With PBEsol+DMFT, we obtain for ordered Co2Si0.5Ge0.5 (space group Pmn2_1, orthorhombic) (using the Ru4SiGe cell parameters) a max. long-lived d moment (PM state) of 0.752 μ_B, a largest instantaneous d-shell magnetic moment of 1.575 μ_B and a quasiparticle mass enhancement factor m*/mb of 2.140.
Calculations on Ruddlesden–Popper Sr3V2O7 (space group I4/mmm) with BEEF-vdW yield a magnetic moment of 0.13 μB/atom.
With AK13, we obtain for germanium tetrafluoride (GeF4) (space group I-43m, cubic) (at 3 gigapascals) a photon energy at which the absorption coefficient reaches 10 μm⁻¹ of 7.770 eV, a 589 nm reflectivity of 2.361 %, a real part of the complex refractive index at 589 nm of 1.363, an optical constant k at λ = 589 nm of 0.000, a real part of the complex refractive index at 193 nm of 1.465 and an optical constant k at λ = 193 nm of 0.000.
With LDA, we obtain for molybdenum diselenide (MoSe2) (space group P-6m2, hexagonal) (at 0.5 gigapascals) a computed lowest direct band-gap energy E_dir of 1.595 eV. Measurements on MoSe2 (P63/mmc) at ambient pressure find a smallest direct gap of 1.57 eV (300 K, A exciton transition energy, exciton binding not added).
With LDA, we obtain for Ti3Cr2 (space group R-3m, rhombohedral) (remark: doubtful: it includes the strain energy of another functional's geometry) a formation enthalpy of 0.02 eV/atom.
With MACE-MPA-0 (machine-learned potential), we obtain for MnPd6In (space group Cmcm, orthorhombic) a transverse acoustic velocity vT in polycrystalline form of 2.132 km/s and an elastic Debye temperature θD of 283.0 K.
With TPSS, we obtain for Cs2PdNiH6 (space group P-3m1, trigonal) (remark: doubtful: the gap is so narrow that the bands may be inverted) a harmonic mean of the directional hole effective masses of 0.379 m₀.
Calculations on LuBiC3N6 (space group R3, rhombohedral) (+2% (0001) biaxial strain) with PBEsol yield a harmonic mean of the directional hole effective masses of 1.428 m₀, an E_strain of 2.889 meV/atom and a mean in-plane stress (negative in compression) of 1.581 GPa.
With PBEsol, we obtain for chalcopyrite CuAlS2 (space group I-42d) (+1% biaxial strain in the (001) plane, other dimensions held) a computed electronic band gap of 1.65 eV. Experimentally, unstrained CuAlS2 (I-42d) has a band gap of 3.5 eV (optical absorption and thermoreflectance).
Calculations on Ca2OsBiO6 (space group R-3) (-3% biaxial strain in the (0001) plane, other dimensions held) with optB88-vdW yield a magnetic moment of 0.29 μB/atom.
Calculations on Sr2RhCoSi2 (space group P-4m2, tetragonal) with PET-OMat-S (machine-learned potential) yield a lowest Γ-point phonon frequency excluding acoustic modes (imaginary reported as negative) of 77.26 cm⁻¹.
With r2SCAN+rVV10, we obtain for CoPd3Sn4 (space group P-3m1, trigonal) (using the CoCu3Sn4 cell parameters) a near-Fermi-level density of states (DOS, window half-width ≈ 0.2 eV) of 0.422 states/eV per atom.
With PET-OMAD-S+D3(BJ) (machine-learned potential), we obtain for indium selenide bromide (InSeBr) (space group P6_3mc, hexagonal) (remark: without LO-TO splitting) a highest Γ-point phonon frequency of 220 cm⁻¹.
Calculations on α-nickel molybdate (space group C2/m, monoclinic) with SOGGA yield a largest local spin magnetic moment μ_spin of 1.533 μ_B. Measurements on NiMoO4 (C2/m) find an ordered moment of 1.45 μB (for Ni, 1.5 K, neutron powder diffraction).
With PBEsol+D3(BJ), we obtain for CaAu4P2 (space group R-3m, rhombohedral) (remark: doubtful: it includes the strain energy of another functional's geometry) a formation enthalpy of -0.25 eV/atom.
With PBEsol, we obtain for Lu2TaNbN4O2 (space group Pm) a volume of 12.6 A^3/atom.
Calculations on Pt7Mn4 (space group P-1, triclinic) with PET-OMat-S (machine-learned potential) (remark: not the ground state) yield a formation enthalpy of -0.31 eV/atom.
With LDA, we obtain for C14H8AuSb6O2 (space group P-1, triclinic) (at 3 gigapascals) a near-Fermi-level density of states (DOS, window half-width ≈ 0.4 eV) of 0.100 states/eV per atom.
With r²SCAN, we obtain for MoSi2-type U2Mo a formation enthalpy of 0.10 eV/atom.
Calculations on Na2Sc2As2O (space group I4/mmm) (+3.6% uniaxial strain along [001]) with optB88-vdW yield a near-Fermi-level density of states (DOS, window half-width ≈ 0.2 eV) of 0.098 states/eV per atom.
With PBEsol, we obtain for Ag4MoTe4 (space group I-42m, tetragonal) a formation enthalpy of 0.13 eV/atom.
With rVV10, we obtain for rhombohedral bismuth telluride (space group R-3m, rhombohedral) (+1.6% uniaxial deformation along [0001]) a computed electronic band gap of 0.30 eV. In experiments on unstrained Bi2Te3 (R-3m), the band gap is 0.15 eV (0 K).
With rev-vdW-DF2, we obtain for CuAgC8N6 (space group Cm, monoclinic) (remark: doubtful) a harmonic mean of the directional hole effective masses of 2.154 m₀.
Calculations on Sr2In (space group P-62m, hexagonal) with HSE12 (remark: doubtful) yield a near-Fermi-level density of states (DOS, window half-width ≈ 0.2 eV) of 0.458 states/eV per atom.
With r²SCAN, we obtain for PuRu2 (space group P6_3/mmc, hexagonal) (remark: doubtful) a lowest Γ-point phonon frequency excluding acoustic modes (imaginary reported as negative) of 39.14 cm⁻¹.
Calculations on LaLuO3 (space group Pnma) with PBEsol yield a harmonic mean of the directional hole effective masses of 1.100 m₀.
With HSE03, we obtain for cubic titanium dioxide (space group Fm-3m, cubic) (remark: doubtful: it includes the strain energy of another functional's geometry) an energy per atom referenced to the Pbcn structure of 289.1 meV/atom.
Calculations on Pb5Ge6C (space group Pm, monoclinic) with MS-B86bl yield a computed electronic band gap of 0.00 eV.
With HSE06, we obtain for Cu3Sn (space group I4/mmm, tetragonal) a formation enthalpy of -0.02 eV/atom. Experiment gives Cu3Sn (ε) a formation enthalpy of -33 kJ/mol, or -0.085 eV/atom (298 K).
With PBEsol, we obtain for gadolinium oxychloride (GdOCl) (space group P4/nmm, tetragonal) (+3% strain along [001], no Poisson relaxation) a magnetic moment of 2.33 μB/atom.
Calculations on InGaAlAs3 (space group P3m1, trigonal) with PET-MAD-S 1.6 (machine-learned potential) yield an incompressibility of 62 GPa.
Calculations on MgCdHg4P4 (space group C2/m) with HLE17 yield a near-Fermi-level density of states (DOS, window half-width ≈ 0.2 eV) of 0.117 states/eV per atom.